Computed values

Calculations on Ag7Cu2 (space group C2/m, no. 12) with HSE12s yield a calculated bandgap of 0.00 eV. Calculations on Ge substituting for Al (site 2 of 2) in Sc2InAl3N6 (space group P-3m1) (1 in 12) with PBEsol yield a substitution energy E_sub of 3.46 eV. Calculations on In substituting for Zn in Zn3Al2Se6 (space group R3) (16.7% In) with PBEsol (remark: doubtful) yield a cell spin magnetic moment of 0.239 μB and a maximum spin magnetic moment on a single atom of 0.054 μB. With LDA, we obtain for the (100) surface of CaIr2ScTa (space group I-4m2, no. 119) (4.3 Å slab) (remark: doubtful: it includes the strain energy of another functional's geometry) a surface energy σ of 1.63 J/m2. Calculations on MgPt8 (space group I4/mmm, no. 139) with PET-OMAD-S (machine-learned potential) yield an average volume per atom of 14.9 Å3/atom. With r2SCAN+D3(BJ), we obtain for AsSb4P (space group Cm) an average volume per atom of 28.8 Å3/atom. Calculations on the (101) surface of In3O2Y6 (space group I4/mmm, no. 139) (9.1 Å slab) with r2SCAN yield a work function Φ of 2.67 eV. Calculations on W substituting for Ti in Ti2NbN3 (space group Immm) (under -2% of biaxial strain in the (010) plane, 25% W) with PBEsol yield a lattice parameter a of 2.951 angstrom, a lattice parameter b of 4.373 angstrom, a lattice parameter c of 8.889 angstrom, an average distance from the impurity site to the 6 nearest atoms of 2.137 angstrom and a relative change in volume per atom of 1.731 %. With r2SCAN+SOC, we obtain for Ba4Ru4AsP3 (space group I4mm) a DOS near E_F (about ±0.4 eV) of 0.578 states/eV per atom and an energy of mixing ΔE_mix (reference states: BaRuP and BaRuAs, both in space group P4/nmm) of 1.571 meV/atom. With HSE06, we obtain for the (110) surface of Cu2NbZr3 (space group P4/mmm, no. 123) (9.3 Å slab) a work function Φ of 3.83 eV. Calculations on Sb2Se2Te (space group C2/m, no. 12) with PBEsol+D3 yield an average volume per atom of 27.1 Å3/atom. Experiment gives Sb2Se2Te (R3m) a volume of 28.79 Å³/atom (diffraction). Calculations on CrMn3V4 (space group P4/mmm, no. 123) with SevenNet-0 (machine-learned potential) yield a lowest zone-centre optic mode frequency (negative when imaginary) of -37.81 1/cm.